How well do first-principles methods describe Pr2(C2O4)3·6H2O (P-1)?

Volume
- calculated, r2SCAN+rVV10: 10.17 Å³/atom
- lab: 10.44 Å³/atom (273 K, diffraction)